Computed values

A neutral Ga-on-Fe antisite in Fe3GaSn2 in P6/mmm (36-atom cell, from the pure elements) was studied in r2SCAN meta-GGA, where its formation energy E_f equals 1.09 eV.
Within SG4, TaNb5Mo6 in C2/m is found to have an electronic density of states near the Fermi level (within about 0.4 eV) of 0.727 states/eV per atom.
MoCo8 in I4/mmm was studied in MACE-MPA-0 (machine-learned potential), where its V/N equals 11.2 Å3/atom.
Ra2Bi3SbO12 in C2 was studied in PET-MAD-S 1.6 (machine-learned potential), where its V/N equals 17.4 Å3/atom.
Within r2SCAN meta-GGA, a neutral oxygen-site vacancy (next to 2 Hf and 1 V) in Hf2TiVO8 in Pmmm (supercell size: 36 atoms) is found to have a calculated largest energy gap near the Fermi level of 1.422 eV and a calculated energy gap between occupied and unoccupied states of 0.000 eV.
9R-BaGeO3 was studied in DFT (PBEsol), where its C33 equals 313.0 GPa, its C44 equals 48.73 GPa, its maximum zone-centre phonon frequency ω_max of the modelled cell equals 715.1 cm⁻¹, its Voigt-Reuss-Hill Poisson ratio ν_VRH equals 0.263, its longitudinal sound speed in the polycrystalline material equals 5.714 km s⁻¹ and its shear sound speed (polycrystalline) equals 3.242 km s⁻¹.
Within rSCAN, ZnHg2BiI3 in Pm (remark: doubtful: it includes the strain energy of another functional's geometry) is found to have a ΔE_f of -0.35 eV atom⁻¹.
Within r2SCAN+D3(BJ), a neutral selenium-site vacancy (site 2 of 2) in TiPt2S2Se4 in P-3m1 (supercell size: 36 atoms) is found to have an electronic density of states near the Fermi level (within about 0.4 eV) of 0.344 states/eV per atom.
LaAgCu in C2/m was studied in PET-OMAD-S (machine-learned potential), where its G_H equals 27.79 GPa, its polycrystalline Young's modulus (Hill) equals 74.54 GPa, its Voigt-Reuss-Hill Poisson ratio ν_VRH equals 0.341, its longitudinal sound speed in the polycrystalline material equals 3.747 km s⁻¹, its shear sound speed (polycrystalline) equals 1.839 km s⁻¹ and its Debye temperature from elastic constants equals 223.2 K.
A strontium atom occupying a lanthanum lattice site in orthorhombic LaGaO3 (1-in-8 replacement) was studied in RS-DDH, where its cell spin magnetic moment equals 1 μ_B.
Within r2SCAN meta-GGA, a neutral Sn vacancy (4-fold site) in MgZnSnO4 in Cm (28-atom cell) is found to have a cell spin magnetic moment of 4 μ_B and a maximum spin magnetic moment on a single atom of 0.626 μ_B.
Rh4CoNi4 in I4/mmm was studied in DFT (PBEsol), where its maximum spin magnetic moment on a single atom equals 0.000 μ_B.
A neutral Ta vacancy (site 2 of 2) in Ta3WTi2C6 in P-1 (24-atom cell, from the pure elements) was studied in DFT-LDA (remark: doubtful: it includes the strain energy of another functional's geometry), where its formation energy E_f equals 5.20 eV.
Within BEEF-vdW, a neutral molybdenum-site vacancy (site 1 of 2) in Mo2Ru3Co3 in Amm2 (32-atom supercell, referenced to the pure elements) (remark: doubtful: it includes the strain energy of another functional's geometry) is found to have a formation energy E_f of 3.06 eV.
Within HSE06 hybrid DFT, the (001) surface of Pb3S2Br2 in C2/m (7.6 Å thick film) is found to have a calculated lowest direct bandgap of 2.439 eV.
Neutral boron in an interstitial position in Hf2ZrAgN in P4/mmm (supercell size: 30 atoms) was studied in vdW-DF2, where its electronic density of states near the Fermi level (within about 0.4 eV) equals 0.535 states/eV per atom.
Within DFT (PBEsol), the (100) surface of Ba2MgP2 in Cmc21 (6.6 Å thick film) is found to have an ionisation energy of 3.14 eV.
The (001) surface of Au3Sn2Ge2 in C2/m (12.5 Å thick film) was studied in DFT (PBEsol) (remark: doubtful), where its electronic density of states near the Fermi level (within about 0.2 eV) equals 0.488 states/eV per atom.
Within HSE06 hybrid DFT, the (110) surface of LiTlSe2 in I-42d (6.3 Å thick film) is found to have an EA of 4.14 eV.
A boron atom occupying an arsenic lattice site in Cu3AsS4 in Pmn21 (1-in-4 replacement) was studied in HSE06 hybrid DFT (remark: doubtful: it includes the strain energy of another functional's geometry), where its substitutional energy equals 0.42 eV.
Within MACE-MPA-0 (machine-learned potential), Sc2S3 in Fddd is found to have a V/N of 21.4 Å3/atom.
H substituting for O (3-fold site) in beta-B2O3 in Cmc21 (1 in 18) was studied in DFT (PBEsol), where its cell spin magnetic moment equals 1 μ_B and its maximum spin magnetic moment on a single atom equals 0.096 μ_B.
Within DFT (PBEsol), rock salt SnTe is found to have a V/N of 30.9 Å3/atom. Measurements on it find a volume of 31.11 Å³/atom (diffraction).
Within DFT (PBEsol), Ba2GeTe5 in Cm is found to have an electronic density of states near the Fermi level (within about 0.4 eV) of 0.167 states/eV per atom.